First-principles data

When CdPdAu6 in I4/mmm is calculated with HSE, the ΔHf is -0.16 eV atom⁻¹.
When BaSiP2O8 in C2/m (-1% uniaxial strain along [010]) is calculated with B3LYP, the calculated smallest direct gap is 7.758 eV.
We ran GGA-PBEsol on Mg5S4Se in C2/m and found that its frequency of the lowest Γ-point optical mode (negative values denote imaginary frequencies) is 108.4 cm-1, its one-third of the trace of the high-frequency dielectric tensor is 5.756 and its directionally averaged long-wavelength refractive index is 2.399.
When Mg3MoN4 in Pmn21 is calculated with r²SCAN, the calculated energy band gap is 3.45 eV.
When GaSi3C3N in Pm is calculated with r²SCAN, the volume per atom is 10.5 Å3/atom.
When InSn in P4/mmm is calculated with r²SCAN, the N(E) within ~0.2 eV of EF is 0.512 states/eV per atom.
We ran GGA-PBEsol on Ba2HfZrN4 in I-4 and found that its frequency of the lowest Γ-point optical mode (negative values denote imaginary frequencies) is 95.28 cm-1, its one-third of the trace of the high-frequency dielectric tensor is 6.783, its directionally averaged long-wavelength refractive index is 2.604 and its birefringence n∥ − n⊥ relative to the optic axis is -0.137.
We ran r²SCAN on Li3NbO4 in I4/mmm ((110) biaxial strain, ε = +0.75%) and found that its volume per atom is 9.0 Å3/atom. In the lab, unstrained Li3NbO4 (C2/m) shows a volume of 9.48 Å³/atom (300 K, diffraction).
We ran r2SCAN+rVV10 on ScNi4Sb in F-43m (remark: doubtful: the average over energy may be far from the value at the Fermi level itself, and can even change the other way) and found that its N(E) within ~0.2 eV of EF is 0.931 states/eV per atom.
When CdZnSSe in Cm is calculated with HSE, the calculated smallest direct gap is 2.006 eV. In the lab, Cd0.5Zn0.5S0.5Se0.5 (wurtzite, P63mc) shows a band gap of 2.43 eV (film, 300 K, optical transmission).
When 4H-SnS2 ((0001) biaxial strain, ε = +4.5%) is calculated with rev-vdW-DF2, the volume per atom is 24.1 Å3/atom.
We ran HSEsol on Y6Al2CrN3 in C2/m (remark: not the ground state) and found that its volume per atom is 19.7 Å3/atom.